Calculated properties

r2SCAN gives the Fe-Co-Pt compound FeCoPt2 (space group P4/mmm, #123) a volume of 13.6 Å^3/atom.
HSE06 predicts that Zn2HfSe4 (zinc hafnium selenide) (space group Cccm, #66) has a calculated Eg of 1.03 eV.
As measured, VSi2 (P6422) has a volume of 12.82 Å³/atom (diffraction). r2SCAN gives VSi2 (vanadium silicide) (space group I4/mmm, #139) a volume of 12.6 Å^3/atom.
r2SCAN+rVV10 predicts that LuAgSe2 (space group I41/amd) has a volume of 23.1 Å^3/atom.
HSE06+D3 predicts that Pt2GeS6 (space group P-31m) has a calculated minimum direct band gap of 1.62 eV, a crystallographic density Dx of 6.68 g cm⁻³ and a formation energy ΔEcp relative to the most competing phases of -25 meV atom⁻¹.
r2SCANh predicts that double perovskite Ba2MnWO6 has a calculated minimum direct band gap of 2.76 eV and a crystallographic density Dx of 7.37 g cm⁻³.
PBE gives the Co-Ir-Be compound Co3IrBe4 (space group Cmmm, #65) a net magnetic moment μ of 0.17 μB per atom.
r2SCAN predicts that Tl2PtI4 (space group P4/mmm) has a heat of formation of -0.51 eV/atom.
r2SCAN+U gives BaNiF5 (space group Immm) a crystallographic density Dx of 5.13 g cm⁻³ and a formation energy ΔEcp relative to the most competing phases of 31 meV atom⁻¹.
PBE predicts that CeY2Si2 (cerium yttrium silicide) (space group P4/mbm, #127) has a crystallographic density Dx of 5.21 g cm⁻³, a formation energy ΔEcp relative to the most competing phases of 100 meV atom⁻¹, a cohesive energy Ec of 4.97 eV/atom and a density of states at the Fermi energy of 1.96 per eV per atom.
r2SCAN gives LiZnFe2O4 (lithium zinc iron oxide) (space group I-4m2, #119) a crystallographic density Dx of 5.56 g cm⁻³ and a cohesive energy Ec of 4.62 eV/atom.
r2SCAN gives CuRhO(AsO4) (space group C2/c) a heat of formation of -1.01 eV/atom.
PBE gives skutterudite CoAs3 (space group Im-3, #204) a net magnetic moment μ of 0.00 μB per atom.
r2SCAN+rVV10 predicts that Cs2InCl5 (cesium indium chloride) (space group Cmcm, #63) has a heat of formation of -1.98 eV/atom.
r2SCAN predicts that Lu2ScGe2 (lutetium scandium germanide) (space group P4/mbm, #127) has a site magnetic moment (max.) of 0.13 μ_B, a spontaneous magnetization of 0.05 T and a magnitude of the spin polarisation P at the Fermi energy of 6 %.
PBE predicts that VMnSi4 (space group P4/mmm) (no spin) has a G of 118 GPa and a Young modulus of 292 GPa.
r2SCAN predicts that Mn3Co20B6 (manganese cobalt boride) (space group Fm-3m, #225) has a heat of formation of -0.13 eV/atom.
r2SCAN+U gives LiNiFe4O8 (lithium nickel iron oxide) (space group C2/m, #12) a volume of 10.2 Å^3/atom.
r2SCAN gives LaRh3Ge2 (lanthanum rhodium germanide) (space group Cccm, #66) (no spin) a volume of 17.4 Å^3/atom.
r2SCAN gives Ta2MoOs (space group Fm-3m) a net magnetic moment μ of 0.00 μB per atom.
Measurements on K4Au7Ge2 (R-3m) find a volume of 25.47 Å³/atom (diffraction). PBE gives K4Au7Ge2 (potassium gold germanide) (space group R-3m, #166) a volume of 27.5 Å^3/atom.
r2SCAN gives half-Heusler HfRhBi a net magnetic moment μ of 0.00 μB per atom.
r2SCAN+D4 predicts that P14S6 (space group Cm) has a heat of formation of -0.07 eV/atom.
r2SCAN gives LiCr2O4 (lithium chromium oxide) (space group C2/m, #12) (remark: the magnetic order is undecided) a net magnetic moment μ of 0.71 μB per atom.
r2SCAN+U fit to orders predicts that Fe2VO5 (space group C2/c) (transition: Néel) has a Néel temperature in the mean-field approximation from a fit to the energies of magnetic configurations of 423 K, a θCW (fit to energies of magnetic configurations) of -178 K, a magnon bandwidth from energy mapping of 61 meV and a spin-wave velocity (total-energy mapping) of 14.9 km s⁻¹.
r2SCAN+rVV10 predicts that Au3 Br1 Se1 (space group R3m, #160) has a crystallographic density Dx of 9.45 g cm⁻³, a formation energy ΔEcp relative to the most competing phases of 195 meV atom⁻¹ and a cohesive energy Ec of 3.04 eV/atom.
HSE06 predicts that Li3BaCuSe3 (lithium barium copper selenide) (space group Cmme, #67) has a calculated minimum direct band gap of 1.93 eV.
r2SCAN+rVV10 gives Ge1 H3 Rb1 (space group R3m, #160) a heat of formation of -0.17 eV/atom.
r2SCAN predicts that the La-Fe-Co-Zn compound La2Fe2Co12Zn3 (space group Cm, #8) has a volume of 13.8 Å^3/atom.
HSE06 predicts that Cd1 Ge1 Na2 O4 (space group I-4, #82) has a calculated minimum direct band gap of 3.99 eV.
r2SCAN gives Li2NdCd (space group Fm-3m) a G of 11.6 GPa and a Young modulus of 31 GPa.
PBE predicts that Br1 H3 Ni2 O3 (space group P2_1/m, #11) has a heat of formation of -0.79 eV/atom.